{"formula": "Ag2Sb2TeSe3", "sg": "I4/mmm", "xc": "r2SCAN", "enthalpy of formation [eV atom⁻¹]": -0.12}
{"formula": "AlInGa4As6", "sg": "Cm", "xc": "LDA", "remark": "doubtful: it includes the strain energy of another functional's geometry", "enthalpy of formation [eV atom⁻¹]": -0.33}
{"formula": "GaInN2", "sg": "R-3m", "xc": "PET-MAD-S 1.6+D3(BJ) (machine-learned potential)", "enthalpy of formation [eV atom⁻¹]": -0.09}
{"formula": "skutterudite rhodium triantimonide", "xc": "optB88-vdW", "remark": "doubtful: it includes the strain energy of another functional's geometry", "enthalpy of formation [eV atom⁻¹]": -0.18, "measured": "formation enthalpy = -135.2 kJ/mol (powder, high-temperature direct synthesis calorimetry)"}
{"formula": "SnGeS2Se2", "sg": "Pm", "case": "ultrathin sheet, 1-layer slab", "xc": "PBE+D3(BJ)", "enthalpy of formation [eV atom⁻¹]": -0.25}
{"formula": "ScIn2N3", "sg": "Cc", "xc": "MACE-MPA-0 (machine-learned potential)", "enthalpy of formation [eV atom⁻¹]": -0.53}
{"formula": "LaYTaNbO8", "sg": "C2", "xc": "AM05", "remark": "doubtful: it includes the strain energy of another functional's geometry", "enthalpy of formation [eV atom⁻¹]": -3.16}
{"formula": "La2ScAlO6", "sg": "R-3", "xc": "vdW-DF-C09", "enthalpy of formation [eV atom⁻¹]": -3.76}